The (001) surface of MgC2 (I4/mmm) (11.2 Å film) was studied in HSE06@PBE, where its calculated smallest direct gap equals 3.849 eV.
VNb2TaO10 (Pm) was studied in DFT (LDA), where its lattice constant a equals 3.881 Å, its lattice constant b equals 3.744 Å and its β of the conventional cell equals 90.09 °.
Within rev-vdW-DF2, a sheet of GeSb2Se4 (R3m) (1L nanosheet) is found to have a cleavage energy of 0.38 J/m².
Within SevenNet-l3i5 (machine-learned potential), S substituting for N (site 2 of 7) in Y3Sc2Al2N7 (R3m) (1 in 21) is found to have a substitution energy of -0.35 eV.
A sheet of MoWO6 (Pmn21) (1L nanosheet) was studied in HSE06@PBE, where its calculated band gap equals 2.75 eV.
Within vdW-DF-cx, a (11-20)-oriented AlAuTe2 surface (R3m) (film 8.9 angstroms in thickness) is found to have an electron affinity of 3.79 eV.
A sheet of 4Hb-TaSe2 (P63/mmc) (2 layers) was studied in PBE+D3(BJ) (remark: doubtful), where its work function equals 5.39 eV.
A sheet of WSSe (P-3m1) (1L nanosheet) was studied in PBE+D3(BJ), where its calculated smallest direct gap equals 1.813 eV. As measured, WSSe (alloy, P63/mmc) has an optical gap of 1.77 eV (1 layer, micro-photoluminescence peak).
The (10-10) surface of WMo2 (P-3m1) (15.4 Å film) was studied in DFT-r2SCAN, where its calculated band gap equals 0.00 eV.
IrPtNiAl3 (P4mm) was studied in DFT-r2SCAN, where its density of states within about 0.4 eV of the Fermi level equals 0.311 states/eV per atom.
Within DFT-PBEsol, NbTaLiNaO6 (R3) (remark: doubtful) is found to have a mean electron effective mass of 2.22 electron masses.
PdSeS (P21/c) was studied in PET-OMAD-S (machine-learned potential), where its volume equals 20.2 Å³ per atom.
TeSe5 (C2) was studied in DFT-PBE, where its mean distance from Se to its 2 nearest neighbours equals 2.463 Å.
Within r²SCAN+rVV10, the B_P defect in a sheet of Ti2Te2P (25% B substitution) is found to have a density of states within about 0.4 eV of the Fermi level of 0.444 states/eV per atom.
Fe3TiN (Pm-3m) was studied in rSCAN (remark: doubtful), where its density of states within about 0.4 eV of the Fermi level equals 0.805 states/eV per atom, its spin polarisation near the Fermi level equals -55.52 % and its largest spin moment on one atom equals 2.112 μB.
a (10-10)-oriented L11 CuNi surface (film 5.0 angstroms in thickness) was studied in DFT-r2SCAN, where its work function equals 4.74 eV.
The (11-20) surface of CuGaSTe (R3m) (4.0 Å film) was studied in PBE+D3(BJ), where its electron affinity equals 3.64 eV.
Within PW91, the P_S defect in a sheet of HfSSe (14.3% P substitution) is found to have a work function of 5.52 eV.
The F_O defect in rutile IrO2 (sublattice concentration 1/16) was studied in SevenNet-0 (machine-learned potential), where its substitution energy equals -0.35 eV.
The C_Si^× defect (site 2 of 2) in SnSi2C3 (P3m1) (24 atoms/cell) was studied in PBE0@PBE, where its calculated widest gap near the Fermi level equals 2.144 eV and its calculated gap between filled and empty levels equals 2.144 eV.
Li2N2S3O3 (C2) was studied in DFT (LDA), where its volume equals 12.6 Å³ per atom.
Al3GaMg6O12 (Cm) was studied in MACE-MPA-0 (machine-learned potential), where its bulk modulus equals 152 GPa.
a (11-20)-oriented Zn2SrN2 surface (P-3m1) (film 7.1 angstroms in thickness) was studied in DFT-r2SCAN, where its calculated smallest direct gap equals 0.633 eV. Experimentally, bulk Zn2SrN2 (P-3m1) has a band gap of 1.6 eV (powder).
The (110) surface of PtPdZn2 (Cmcm) (10.4 Å film) was studied in DFT-PBEsol (remark: doubtful), where its density of states within about 0.2 eV of the Fermi level equals 0.345 states/eV per atom.